Calculated properties

At the DFT-r2SCAN level, Nb2TiHf3N6 [C2/m] (-3% uniaxial strain along [001]) shows a theoretical band gap of 0.0 eV. At the AM05 level, Ti4LaCa2LiO12 [I4/mmm] (remark: doubtful) shows a direction-averaged hole mass m_h (harmonic mean) of 2.042 m0. At the DFT-r2SCAN level, NiPd2MoGe2 [P-4m2] (-1.6% biaxial strain in the (100) plane) shows a mean in-plane stress (negative in compression) of -2.041 GPa. At the DFT (LDA) level, LiInO [P4/mmm] shows a DOS within ~0.2 eV of E_F of 0.154 states/eV per atom. According to DFT-PBE, AlScCu2O4 [C2/m] (-1% uniaxial strain along [010]) has a CBM effective mass of 0.65 m0. According to PET-MAD-S 1.6 (machine-learned potential), Hf3Ni2Si3 [Cmcm] (+3.6% biaxial strain in the (100) plane, other dimensions held) has an E(ε) − E(0) of 37.43 meV atom⁻¹ and a mean in-plane stress (negative in compression) of 10.34 GPa. At the PET-OMat-S (machine-learned potential) level, V2Nb4C3N3 [P3m1] (+1% biaxial strain in the (11-20) plane) shows a volume of 11 Å3/atom. According to DFT-PBE, PtRuMn6N2 [P4/mmm] (+2% biaxial strain in the (110) plane) (remark: doubtful) has a unit cell dimension a of 3.889 Å, a unit-cell parameter c of 7.909 Å, a mass density of 9.081 g/cm^3, an average nearest-neighbour interatomic distance of 2.102 Å, a shortest bond length from N to its first coordination sphere of 1.950 Å and a longest center-to-vertex distance in the N coordination polyhedron of 1.989 Å. According to DFT-PBEsol, SnGe6Si [Cm] (+1.5% biaxial strain in the (001) plane) has a DOS within ~0.2 eV of E_F of 0.050 states/eV per atom, an E(ε) − E(0) of 4.162 meV atom⁻¹ and a mean in-plane stress (negative in compression) of 1.848 GPa. At the WC level, ReW3S8 [P-6m2] (remark: doubtful) shows a maximum local spin moment of 0.000 μ_B. At the DFT (LDA) level, ReMoTe4 [P-6m2] shows a DOS within ~0.2 eV of E_F of 0.655 states/eV per atom and a maximum local spin moment of 0.001 μ_B. At the DFT-PBE level, PtMnTe2 [P-3m1] (-1.5% uniaxial strain along [11-20]) shows a mean ε_trans of 1.209 %. Measurements on Nb (Im-3m) find a volume of 17.98 Å³/atom (diffraction). At the DFT-r2SCAN level, columbium (Nb) [Im-3m] shows a volume of 18 Å3/atom. At the revPBE level, Mo2TaHfSi4 [Pmmm] shows a theoretical band gap of 0.0 eV. According to PET-OMat-S (machine-learned potential), Ga3Mo2 [P4/m] has a volume of 16 Å3/atom. According to r²SCAN+D3(BJ)-ATM, Au2BrF [I4_1md] has a volume of 22 Å3/atom.